Calculated properties

PET-MAD-S 1.6 (machine-learned potential) gives ScGa5N6 (scandium gallium nitride) [P3m1] a bulk modulus of 177 GPa.

revTPSS predicts that PtPdNi2Ge4 [Pm] (+4.5% shear strain between [100] and [010]) has a density of states within about 0.2 eV of the Fermi level of 0.347 states/eV per atom.

LDA predicts that defect chalcopyrite zinc gallium selenide [I-4] (under biaxial strain of +2% in the (001) plane) has a volume of 23.4 Å³ per atom.

PW91 predicts that monoclinic hafnium oxide (under biaxial strain of -1% in the (001) plane) has an energy relative to the unstrained cell of 2.756 meV/atom and a mean in-plane stress, positive in tension of -3.781 GPa.

r2SCAN predicts that β-nickel monoaluminide has a volume of 11.7 Å³ per atom. In experiments on it, the volume is 11.96 Å³/atom (diffraction).

PBEsol predicts that TaV3O8 (tantalum vanadium oxide) [Cmmm] (remark: doubtful: the average over energy may be far from the value at the Fermi level itself, and can even change the other way) has a density of states within about 0.4 eV of the Fermi level of 0.429 states/eV per atom and a spin polarisation near the Fermi level of 88.45 %.

PBE+D3(BJ) predicts that CdZnCl2Br2 [Cm] (under biaxial strain of +1% in the (100) plane) has an energy relative to the unstrained cell of 0.952 meV/atom and a mean in-plane stress, positive in tension of 0.737 GPa.

PBEsol predicts that hafnium germanate (HfGeO4) [Cmmm] has a mean electron mass of 0.32 electron masses.

PBEsol predicts that MgLa2TiO6 [P4/mmm] has a hole mass (harmonic mean over directions) of 0.940 m_e.

PBE predicts that InGaAsP [Pmm2] (remark: doubtful: the gap is so narrow that the bands may be crossed or inverted) has a calculated band gap of 0.08 eV.

PBE gives spinel silicon nitride a mean electron mass of 0.39 electron masses. Experimentally, Si3N4 (amorphous) has an electron mass of 0.5 m_e (film, approximate value).

PBEsol predicts that WVSi4 [Cmmm] (remark: doubtful: it includes the strain energy of another functional's geometry) has an energy of formation of -0.48 eV per atom.

PBEsol gives YSc2In2N5 [Imm2] (+0.8% biaxial strain in the (001) plane) (remark: without LO-TO splitting) a top optical phonon of 588 cm⁻¹.

PBE gives YSbGa4Al2N8 [I-4m2] a calculated band gap of 0.00 eV.

PBEsol predicts that Ba2CuWSe6 [I4/m] has an energy of formation of -0.84 eV per atom.

PBE gives BaSnO2 (barium tin oxide) [R3m] a mean electron mass of 1.11 electron masses.

r2SCAN gives cubic platinum dibismuthide a volume of 25.9 Å³ per atom. As measured, PtBi2 (Pa-3) has a volume of 25.08 Å³/atom (diffraction).

PET-OMAD-S (machine-learned potential) predicts that Al3PAs2 [P3m1] (-1.2% biaxial strain in the (0001) plane) has an energy relative to the unstrained cell of 3.173 meV/atom and a mean in-plane stress, positive in tension of -1.958 GPa.

PW91 gives BiVSe4 (bismuth vanadium selenide) [P-6m2] (remark: doubtful: it includes the strain energy of another functional's geometry) an energy of formation of -0.23 eV per atom.

PBE predicts that As3SbSe3Te3 [Cm] (remark: doubtful: it includes the strain energy of another functional's geometry) has an energy of formation of -0.05 eV per atom.

Vashishta (force field) gives low cristobalite (silica) a volume of 13.5 Å³ per atom. Measurements on SiO2 (P41212) find a volume of 14.40 Å³/atom (338 K, diffraction).

PBE gives nickel disilicide (NiSi2) [Fm-3m] (under biaxial strain of +1.5% in the (001) plane) a density of states within about 0.2 eV of the Fermi level of 0.301 states/eV per atom, a mean Fermi velocity of 6.807 10⁵ m/s, an energy relative to the unstrained cell of 1.815 meV/atom and a mean in-plane stress, positive in tension of 1.613 GPa.

LDA gives YGaN2 (yttrium gallium nitride) [I41/amd] (remark: doubtful: it includes the strain energy of another functional's geometry) an energy of formation of -1.16 eV per atom.

vdW-DF gives intermetallic Ru2Co [P-62m] (keeping the Ru2Pt lattice) a net moment of 0.35 μB per atom.